rhombohedral O6 Pb1 Sc2 Sn1 (space group R3) was studied in DFT-r2SCAN, where its static permittivity equals 22.0. orthorhombic Bi2 Fe1 (space group Pnnm) was studied in DFT-r2SCAN (remark: without LO-TO splitting), where its top optical phonon equals 207 cm⁻¹. LaCoZn (space group P-6m2) (on the lattice of LaIrZn) was studied in PBEsol+DMFT, where its largest lasting moment of a d shell in the paramagnet equals 0.568 μB, its largest instantaneous moment of a d shell equals 1.512 μB and its mass enhancement of the quasiparticles equals 1.681. Within DFT-r2SCAN, tetragonal Ni3 Rh1 Zn4 (space group P4/mmm) is found to have a computed band gap of 0.00 eV. Within DFT-HSE06, monoclinic F6 Sr1 Te1 (space group C2/m) is found to have a volume of 22.7 Å³ per atom. cubic H1 Na3 O4 Se1 (space group P-43m) was studied in DFT-PBEsol, where its energy of formation equals -1.13 eV per atom. hexagonal P1 Pd1 Sr1 (space group P6<sub>3</sub>/mmc) was studied in PET-OMAD-S (machine-learned potential), where its lowest optical phonon at the zone centre (negative if imaginary) equals 72.87 cm⁻¹. beta-PbO2 (space group P42/mnm) (+1.5% uniaxial strain along [100], other dimensions held) was studied in DFT-r2SCAN (remark: without LO-TO splitting), where its top optical phonon equals 623 cm⁻¹. Experimentally, unstrained PbO2 (P42/mnm) has a highest zone-centre phonon of 653 cm⁻¹ (Raman).